First-principles data

According to DFT-HSE06, Cs2Zn3Cd5P2As4 (Fmm2) has a cell length a of 8.715 Å, a cell length b of 8.836 Å, a lattice constant c of 21.61 Å, a ρ of 5.532 g/cm3 and an average nearest-neighbor distance of 2.755 Å. At the DFT-PBEsol level, KScTe₂ (R3̄m) shows a bulk modulus B_0 of 33 GPa. At the DFT-PBEsol level, RbReO₃Cl (P2₁/m) (remark: doubtful: it relaxed to a cell whose proportions differ from the given one's by over 8%) shows a calculated bandgap energy of 0.0 eV. According to LC-ωPBE, Ga₂SbBi (P4̄m2) has a calculated bandgap energy of 4.2 eV. According to DFT-r2SCAN, Ag₃AsO₃ (R3c) (+0.75% biaxial strain in the (0001) plane) has a CBM effective mass of 1.07 mₑ. At the PET-OMat-S (machine-learned potential) level, Li2CaAsP (Fmm2) (Fmm2 order) shows an average volume per atom of 18 Å^3/atom. At the HSEsol level, CrRu₂Rh₆ (C2/m) (+1.2% biaxial strain in the (001) plane) shows an average volume per atom of 13 Å^3/atom. According to DFT-HSE06, Rb₂BaSiSe₄ (I4̄2m) has a calculated direct band gap of 3.305 eV. At the PET-OMAD-S (machine-learned potential) level, Ba₂PtCu (Amm2) shows a Hill shear modulus of 17.26 GPa, an E_Hill of 44.20 GPa, a total energy with respect to the R3m structure of 6.87 meV atom⁻¹, a Hill-averaged Poisson ratio of 0.280, a longitudinal sound velocity v_l (polycrystalline) of 2.720 km/s and a transverse elastic wave velocity in the polycrystal of 1.503 km/s. When Na2Mn3Cl8 (R-3m) is measured, the volume is 24.19 Å³/atom (diffraction). At the DFT-r2SCAN level, Na₂Mn₃Cl₈ (R3̄m) (spins parallel) shows an average volume per atom of 24 Å^3/atom. At the vdW-DF-cx level, TaSe₅ (Cmcm) (at 1.5 GPa) shows a calculated bandgap energy of 0.0 eV. According to PET-MAD-S 1.6 (machine-learned potential), Cs2TeCl4Br2 (I4/mmm) has a bulk modulus B_0 of 12 GPa.